Calculated properties

NbVCP (space group R3m, #160) by DFT-PBE => softest optical mode frequency at q = 0 (negative if unstable) 210.1 cm⁻¹
SnSiO4 (space group P63mc, #186) by DFT-PBE => calculated Eg (direct) 2.774 eV
ReWO6 (space group P4/mmm, #123) by PET-OMAD-S (machine-learned potential) => Debye temperature ΘD from the average sound velocity 584.6 K
HfSi5N8 (space group F-43m, #216) by PET-OMAD-S (machine-learned potential) (remark: without LO-TO splitting) => highest optical phonon frequency at Γ 1059 cm⁻¹
In7GdK2 (space group Cmcm, #63) by PBE+U => maximum site-projected spin moment 6.990 Bohr magnetons
NbVLi2O6 (space group P4/m, #83) by DFT-PBEsol => density ρ 4.080 g cm⁻³, avg. NN distance rNN 1.966 Å, a 5.199 Å, c lattice constant 3.821 Å, mean V-site bond distance (CN = 6) 1.877 Å
Pd2Si (space group P63/mmc), on the lattice of Ni2Si by rev-vdW-DF2 => mean density of states in a window of roughly ±0.2 eV centred on EF 0.327 states/eV per atom
Nb2CaSrO6 (space group P4/mmm, #123) by DFT-PBEsol => average volume per atom 12.8 Å^3/atom
Ga2Al2PAs3 (space group Cm) by DFT-PBE => a 13.32 Å, length of lattice vector b 4.019 Å, c lattice constant 6.960 Å, density ρ 4.066 g cm⁻³, avg. NN distance rNN 2.435 Å, conventional unit-cell parameter β 100.0 degrees
Fe6CoNi5 (space group P4/mmm), +2% biaxial strain in the (001) plane by MACE-MPA-0 (machine-learned potential) => average volume per atom 11.6 Å^3/atom
tetragonal BTO, +3% biaxial (110) strain at constant perpendicular cell length by DFT-PBE => total energy per atom referenced to zero strain 17.54 meV atom⁻¹, average in-plane normal stress (+ tensile, − compressive) 6.725 GPa
CaGa4O7 (space group C2/c), -2% biaxial strain in the (001) plane by PET-OMAD-S+D3(BJ) (machine-learned potential) => average volume per atom 13.0 Å^3/atom [experimental value: unstrained CaGa4O7 (C2/c): volume 13.36 Å³/atom (diffraction)]